Computed values

Li8PNH2 (space group I-4) was studied in vdW-DF2, where its E_form equals -0.66 eV per atom.
Within r2SCAN+rVV10, a sheet of W3NbSe2Te6 (space group Pm) (1 layer) (remark: doubtful) is found to have an E_vac − E_F of 4.57 eV.
Within rev-vdW-DF2, a sheet of graphite (C) (space group P63/mmc) (2 layers) is found to have an E_vac − E_F of 4.45 eV. When C (graphene, P63/mmc) is measured, the work function is 4.34 eV (monolayer, film).
Tl4BrCl3 (space group Pm-3m) was studied in MACE-MPA-0 (machine-learned potential), where its E_form equals -1.09 eV per atom.
Within PBE+D3(BJ), a neutral W vacancy in 2H-WSe2 ((0001)-oriented, in-plane biaxial strain of +2.4%, supercell size 24 atoms) (remark: doubtful: the moment doesn't fit the electron count, so bands are partly filled on this k-mesh) is found to have a total magnetic moment per cell of 1.495 Bohr magnetons and a maximum spin magnetic moment on a single atom of 0.233 Bohr magnetons.
Within GGA-PBE, PdSeS (space group Pca21) (remark: doubtful) is found to have a density of states N(E) averaged over approximately E_F ± 0.4 eV of 0.150 states/eV per atom.
The (001) surface of LaNbO4 (space group I41/a) (8.8 Å film) was studied in r²SCAN, where its calculated minimum direct energy gap equals 4.372 eV. As measured, LaNbO4 (C2/c) has an optical gap of 4.35 eV (from a fit that allows for excitons, at an unstated temperature, by diffuse reflectance, on a powder).
Within GGA-PBEsol, the In3P2Sb(010) surface (space group Imm2) (t_film = 6.4 Å) is found to have a calculated energy gap of 0.00 eV.
WMoS2Se2 (space group P3m1) (under -1.5% of biaxial strain in the (0001) plane) was studied in HSEsol, where its calculated largest energy gap near the Fermi level equals 1.474 eV and its calculated gap between the highest occupied and lowest unoccupied levels equals 1.474 eV. Measurements on WMoS2Se2 (alloy, P63/mmc) find an optical gap of 1.74 eV (nanostructure, UV-Vis absorbance).
Within HSE06+D3(BJ), a 2D form of SnGeSb4Te8 (space group Cm) (1L) (remark: doubtful) is found to have an electron affinity of 4.74 eV.
The (110) surface of TiSnS4 (space group Imma) (7.5 Å film) was studied in r²SCAN (remark: doubtful: it includes the strain energy of another functional's geometry), where its surface energy per unit area equals 0.37 J/m^2.
Within GGA-PBEsol, AlGaZnO4 (space group Imma) is found to have an ε_∞ (isotropic average) of 3.810 and a direction-averaged n(0) of 1.952.
the Mo3CrN4(10-10) surface (space group P-3m1) (t_film = 7.3 Å) was studied in GGA-PBEsol (remark: doubtful), where its density of states N(E) averaged over approximately E_F ± 0.2 eV equals 0.710 states/eV per atom.
Within optB86b-vdW, InS (space group I4/mcm) is found to have an E_form of -0.56 eV per atom. When InS (Pnnm) is measured, the formation enthalpy is -140.6 kJ/mol (298 K).
Au (space group I4/mmm) was studied in LDA, where its mean atomic volume equals 16.7 Å3/atom. When Au (Fm-3m) is measured, the volume is 16.96 Å³/atom (diffraction).
Within PET-OMat-S+D3(BJ) (machine-learned potential), MgCd4S4Te (space group I-4m2) is found to have a mean atomic volume of 26.3 Å3/atom.
A (11-20)-oriented slab of MgZnSe2 (ca. 8 Å thick) was studied in HSE06@PBE, where its electron affinity equals 3.32 eV.
Mg3SeTe2 (space group C2/m) was studied in LAK (remark: doubtful: it includes the strain energy of another functional's geometry), where its E_form equals -0.92 eV per atom.
Within GGA-PBEsol, the InN(10-10) surface (t_film = 6.1 Å) is found to have a surface energy per unit area of 1.27 J/m^2.
Within GGA-PBE, LaY2NbO7 (space group Cmcm) is found to have a hole eff. mass (directional harmonic avg.) of 1.939 m_e.
Neutral interstitial Sn in alpha-SnO (supercell size: 32 atoms) was studied in r2SCAN+rVV10, where its density of states N(E) averaged over approximately E_F ± 0.4 eV equals 0.113 states/eV per atom.
Within WC, the (10-10) surface of PdTe2 (space group P-3m1) (10.6 Å film) is found to have an E_vac − E_F of 4.80 eV.
Within r2SCAN+rVV10, neutral antisite Cr on the P sublattice in VCrP2Se8 (space group P1) (supercell size: 36 atoms) is found to have a density of states N(E) averaged over approximately E_F ± 0.4 eV of 0.201 states/eV per atom, a spin polarisation near the Fermi level of 93.62 %, a total magnetic moment per cell of 16 Bohr magnetons and a maximum spin magnetic moment on a single atom of 2.888 Bohr magnetons.
Sb on the Sn site (next to 1 S and 5 Se) in TiSn2SSe5 (space group Cm) (site fraction 1/6) was studied in rev-vdW-DF2, where its density of states N(E) averaged over approximately E_F ± 0.4 eV equals 0.316 states/eV per atom.